Calculated properties

According to PBEsol, AlV$_2$C MAX phase in No. 194 has an energy of formation of -0.57 eV per atom. In experiments on it, the formation enthalpy is -188.3 kJ/mol (298 K, from measured equilibrium temperature). At the HSE06 level, melilite-type MnBa$_2$Si$_2$O$_7$ shows a calculated band gap of 4.39 eV.